Computed values

At the PET-MAD-S 1.6 (machine-learned potential) level, O10 Ta3 V1 [Pm, No. 6] (remark: without LO-TO splitting) shows a top zone-centre optical mode of 982 cm⁻¹.
According to GFN1-xTB (tight binding), Al3 As1 P2 [P3m1, No. 156] (+0.75% biaxial strain in the (10-10) plane) (remark: without LO-TO splitting) has a top zone-centre optical mode of 405 cm⁻¹.
At the DFT-PBEsol level, half-Heusler ScPtSb (remark: without LO-TO splitting) shows a top zone-centre optical mode of 229 cm⁻¹.
According to DFT-PBE, rock-salt CaO [Fm-3m] (remark: without LO-TO splitting) has a top zone-centre optical mode of 259 cm⁻¹. When it is measured, the highest zone-centre phonon is 311 cm⁻¹.
According to DFT (LDA), NaCl-type AgF (remark: without LO-TO splitting) has a top zone-centre optical mode of 214 cm⁻¹. As measured, it has a zone-centre TO phonon of 5.1 THz (NaCl structure).
According to PET-OMat-S (machine-learned potential), Bi1 Ce1 Cu1 [F-43m, No. 216] (remark: without LO-TO splitting) has a top zone-centre optical mode of 144 cm⁻¹.
At the MACE-MPA-0 (machine-learned potential) level, HgTiCO [P3m1] (remark: without LO-TO splitting) shows a top zone-centre optical mode of 614 cm⁻¹.
According to DFT (LDA), Na1 S2 Zr1 [R3m, No. 160] (remark: without LO-TO splitting) has a top zone-centre optical mode of 355 cm⁻¹.
According to PET-OMat-S (machine-learned potential), Co1 F6 Rb3 [I4/mmm, No. 139] (remark: without LO-TO splitting) has a top zone-centre optical mode of 724 cm⁻¹.
At the SevenNet-l3i5 (machine-learned potential) level, Cd2 S1 Se3 Zn2 [Pm, No. 6] (remark: without LO-TO splitting) shows a top zone-centre optical mode of 270 cm⁻¹.
At the MACE-MPA-0 (machine-learned potential) level, Fe9 Ni1 [P-6m2, No. 187] (remark: without LO-TO splitting) shows a top zone-centre optical mode of 210 cm⁻¹.
At the DFT-PBEsol level, cubic K3Bi [Fm-3m] (remark: without LO-TO splitting) shows a top zone-centre optical mode of 112 cm⁻¹.